Simulation summary

Ba2PbHf3O9 (space group P4/mmm), at 4 GPa; PBE; volume per atom 14.3 Å³ per atom
hexagonal SiP$_2$O$_7$ (space group P6$_3$/m, hexagonal), starting from the P63 structure; PBE+D3(BJ); volume per atom 11.6 Å³ per atom; vs expt.: SiP2O7 (P21/c): volume 11.01 Å³/atom (diffraction)
tetragonal In$_3$P$_2$As (space group I-4m2, tetragonal); PBEsol; volume per atom 26.3 Å³ per atom
tetragonal Pb$_2$ZrNbO$_6$ (space group P4/mmm, tetragonal), -1.5% strain applied along the [001] axis; MACE-MPA-0 (machine-learned potential); volume per atom 14.3 Å³ per atom
MnVNP (space group Cc), +1.6% biaxial strain in the (001) plane; MACE-MPA-0 (machine-learned potential); volume per atom 11.6 Å³ per atom
tetragonal Ge$_2$SnTiO$_6$ (space group P4/mmm, tetragonal); PBE; volume per atom 12.6 Å³ per atom
tetragonal KLaCr$_2$O$_6$ (space group P4/mmm, tetragonal), under 4 GPa pressure; r2SCAN; volume per atom 11.0 Å³ per atom
orthorhombic InB$_3$N$_4$ (space group Pmm2, orthorhombic); LDA (remark: doubtful: it relaxed to a cell whose proportions differ from the given one's by over 8%); volume per atom 10.5 Å³ per atom
hexagonal Na$_5$LiSe$_6$ (space group P-62m, hexagonal), under 4.5 GPa pressure; PBEsol; volume per atom 21.4 Å³ per atom
rock salt HfN; LDA; volume per atom 11.1 Å³ per atom; vs expt.: volume 11.53 Å³/atom (diffraction)
trigonal Ge$_5$Si$_3$ (space group P3m1, trigonal); GFN1-xTB (tight binding); volume per atom 23.4 Å³ per atom
rhombohedral Sb (space group R-3m); PBE; volume per atom 31.9 Å³ per atom; vs expt.: volume 29.99 Å³/atom (78 K, diffraction)
Mn3VAs3 (space group C2/m); PBE; volume per atom 15.0 Å³ per atom
orthorhombic BaBr$_2$ (space group Pnma, orthorhombic); PBEsol+D3; volume per atom 32.5 Å³ per atom; vs expt.: volume 33.90 Å³/atom (diffraction)
cubic Cs$_2$FeCdC$_6$N$_6$ (space group Fm-3m, cubic), under biaxial strain of +1.2% in the (001) plane; PBE; volume per atom 20.1 Å³ per atom
Cs₂RuCl₆ (space group Fm3̄m); CHGNet 0.3.0 (machine-learned potential); volume per atom 32.7 Å³ per atom
orthorhombic WMoN$_2$ (space group Pmma, orthorhombic); PET-MAD-S 1.6 (machine-learned potential) (remark: doubtful: the cells may differ in a second way, such as a distortion that only some of them made, so their differences needn't come from the stated change); volume per atom 10.0 Å³ per atom
Ni; SevenNet-0 (machine-learned potential); volume per atom 10.8 Å³ per atom; vs expt.: volume 10.94 Å³/atom (293 K, diffraction)
orthorhombic TaMo$_3$Se$_8$ (space group Imm2, orthorhombic), under biaxial strain of -1% in the (010) plane; GFN1-xTB (tight binding); volume per atom 19.2 Å³ per atom
MgTi4O8 (space group R-3m), +1% biaxial strain in the (0001) plane; LDA; volume per atom 10.9 Å³ per atom
orthorhombic Ni$_4$SiGe$_3$ (space group Pmn2$_1$, orthorhombic); r2SCAN; volume per atom 12.9 Å³ per atom
hexagonal ZnO (space group P6$_3$/mmc, hexagonal); PBE+D4; volume per atom 14.2 Å³ per atom; vs expt.: ZnO (P63mc): volume 11.80 Å³/atom (diffraction)
cubic CuGaSi (space group F-43m, cubic); PET-OMat-S (machine-learned potential); volume per atom 16.2 Å³ per atom
trigonal SiC$_2$ (space group P-3m1, trigonal); GFN1-xTB (tight binding); volume per atom 9.4 Å³ per atom
monoclinic Ga$_2$B$_3$N$_3$As$_2$ (space group Cm, monoclinic), under 2 GPa pressure; PBEsol; volume per atom 11.0 Å³ per atom
Ge; WC; volume per atom 23.0 Å³ per atom; vs expt.: volume 22.63 Å³/atom (298 K, diffraction)
orthorhombic In$_4$P$_2$AsSb (space group Pmm2, orthorhombic); GFN1-xTB (tight binding); volume per atom 28.7 Å³ per atom
tetragonal Ga$_4$AlAs$_5$ (space group I-4, tetragonal); PBE+D3; volume per atom 23.6 Å³ per atom
WMoS3Te (space group P3m1), -1.5% biaxial strain in the (0001) plane; PBE+D3(BJ); volume per atom 18.3 Å³ per atom
orthorhombic Hf$_3$WSi$_8$ (space group Amm2, orthorhombic); PBEsol; volume per atom 15.4 Å³ per atom
tetragonal NiS (space group P4/nmm, tetragonal); PBE+D3(BJ); volume per atom 15.6 Å³ per atom; vs expt.: NiS (R3m): volume 14.02 Å³/atom (diffraction)
trigonal SiGe (space group P3m1, trigonal); PET-OMat-S (machine-learned potential); volume per atom 22.0 Å³ per atom